At the DFT-r2SCAN level, CeN (Fm-3m) shows a shear modulus of 79.7 GPa, a Young's modulus of 196 GPa, a Poisson ratio of 0.23, a density of 7.81 g/cm³, a hydrostatic bulk modulus of 123 GPa and a universal anisotropy index of 0.01. In the lab, it shows a density of 8.09 g/cm³ (X-ray density) and a bulk modulus of 156 GPa (with its pressure derivative fixed at 4, at room temperature, by x-ray diffraction under pressure, on a powder).

According to DFT-r2SCAN, orthorhombic BiGa2IrO8 (Cmmm, no. 65) has a shear modulus of 94.6 GPa, a Young's modulus of 245 GPa, a Poisson ratio of 0.30, a density of 8.34 g/cm³, a hydrostatic bulk modulus of 196 GPa and a universal anisotropy index of 1.9.

According to DFT-r2SCAN, Ca2Cu5Al5 (Pmmm) has a shear modulus of 61.7 GPa, a Young's modulus of 151 GPa, a Poisson ratio of 0.23, a density of 4.48 g/cm³, a hydrostatic bulk modulus of 91.1 GPa and a universal anisotropy index of 0.09.

At the DFT-r2SCAN level, Zr5Mn4Cu (P4/mmm) shows a shear modulus of 40.9 GPa, a Young's modulus of 106 GPa, a Poisson ratio of 0.30, a density of 6.57 g/cm³, a hydrostatic bulk modulus of 87.9 GPa and a universal anisotropy index of 0.87.

At the DFT-r2SCAN level, ErAl3 (R-3m) shows a shear modulus of 67.9 GPa, a Young's modulus of 160 GPa, a Poisson ratio of 0.18, a density of 5.51 g/cm³, a hydrostatic bulk modulus of 83.6 GPa and a universal anisotropy index of 0.11. Experiment gives ErAl3 (Pm-3m) a density of 5.498 g/cm³ (X-ray density).

According to DFT-r2SCAN, tetragonal BaAu3Al4 (P4/mmm, no. 123) has a shear modulus of 34.0 GPa, a Young's modulus of 88.6 GPa, a Poisson ratio of 0.30, a density of 8.23 g/cm³, a hydrostatic bulk modulus of 75.3 GPa and a universal anisotropy index of 0.64.

At the DFT-r2SCAN level, monoclinic Sr2Fe2P2N (C2/m, no. 12) shows a shear modulus of 45.9 GPa, a Young's modulus of 113 GPa, a Poisson ratio of 0.23, a density of 4.67 g/cm³, a hydrostatic bulk modulus of 68.3 GPa and a universal anisotropy index of 0.47.

According to DFT-r2SCAN, rhombohedral KScO2 (R-3m, no. 166) has a shear modulus of 69.4 GPa, a Young's modulus of 172 GPa, a Poisson ratio of 0.24, a density of 3.53 g/cm³, a hydrostatic bulk modulus of 109 GPa and a universal anisotropy index of 0.50. Experimentally, it has a density of 3.46 g/cm³ (α-NaFeO2 type, powder).

At the DFT-r2SCAN level, trigonal Ca3LaIr8 (P3m1, no. 156) shows a shear modulus of 73.7 GPa, a Young's modulus of 195 GPa, a Poisson ratio of 0.32, a density of 13.7 g/cm³, a hydrostatic bulk modulus of 183 GPa and a universal anisotropy index of 0.27.

At the r2SCAN+rVV10 level, Ba2Ag2AsP (P-6m2) shows a shear modulus of 35.6 GPa, a Young's modulus of 88.1 GPa, a Poisson ratio of 0.24, a density of 6.22 g/cm³, a hydrostatic bulk modulus of 54.3 GPa and a universal anisotropy index of 0.20.

According to r2SCAN+rVV10, triclinic C5H11Cl3GaN (P-1, no. 2) has a shear modulus of 4.2 GPa, a Young's modulus of 11.0 GPa, a Poisson ratio of 0.32, a density of 1.79 g/cm³, a hydrostatic bulk modulus of 9.9 GPa and a universal anisotropy index of 2.9.

According to DFT-r2SCAN, tetragonal TaVRu (I4mm, no. 107) has a shear modulus of 104 GPa, a Young's modulus of 274 GPa, a Poisson ratio of 0.31, a density of 12.4 g/cm³, a hydrostatic bulk modulus of 241 GPa and a universal anisotropy index of 0.06.

According to r2SCAN+rVV10, rhombohedral SnBi3 (R-3m, no. 166) has a shear modulus of 12.5 GPa, a Young's modulus of 33.3 GPa, a Poisson ratio of 0.34, a density of 9.26 g/cm³, a hydrostatic bulk modulus of 31.2 GPa and a universal anisotropy index of 3.0.

According to DFT-r2SCAN, tetragonal Zr2Pd9Ga (P4/mmm, no. 123) has a shear modulus of 78.2 GPa, a Young's modulus of 205 GPa, a Poisson ratio of 0.31, a density of 10.8 g/cm³, a hydrostatic bulk modulus of 181 GPa and a universal anisotropy index of 0.32.

According to DFT-r2SCAN, ZrPd4Pt3 (Immm) has a shear modulus of 77.0 GPa, a Young's modulus of 205 GPa, a Poisson ratio of 0.33, a density of 14.6 g/cm³, a hydrostatic bulk modulus of 206 GPa and a universal anisotropy index of 0.58.

According to DFT-r2SCAN, Ag7Te (Fm-3m) has a shear modulus of 18.8 GPa, a Young's modulus of 52.5 GPa, a Poisson ratio of 0.40, a density of 9.77 g/cm³, a hydrostatic bulk modulus of 86.4 GPa and a universal anisotropy index of 2.2.